Simulation summary

| formula | space group | system | functional | remark | top optical phonon [cm-1] | experimental value |
|---|---|---|---|---|---|---|
| MgCdPd₄Ga₂ | P4/mmm | - | PBEsol | without LO-TO splitting | 289 | - |
| cubic dimagnesium silicide | - | +1.6% strain applied along the [111] axis | r²SCAN | without LO-TO splitting | 287 | unstrained Mg2Si (Fm-3m): highest zone-centre phonon 266.9 cm⁻¹ (300 K, infrared-active TO mode) |
| Ti₂Zn₃Al₃ | Pmmm | - | MACE-MPA-0 (machine-learned potential) | without LO-TO splitting | 326 | - |
| Sn2HgZn2Te5 | R3m | - | MACE-MPA-0 (machine-learned potential) | without LO-TO splitting | 164 | - |
| C₁₄H₂₂Cl₂Cu₂N₄O₂ | P-1 | external pressure of 6 GPa | r2SCAN+D3(BJ) | without LO-TO splitting | 3326 | - |
| CuRhF₆ | P-31c | - | MACE-MPA-0 (machine-learned potential) | without LO-TO splitting | 489 | - |
| Fe₂Ga₃ | P-3m1 | - | r²SCAN | without LO-TO splitting | 293 | - |
| HfTi₂Ni₄Sb₄ | Ama2 | - | PET-OMat-S (machine-learned potential) | without LO-TO splitting | 262 | - |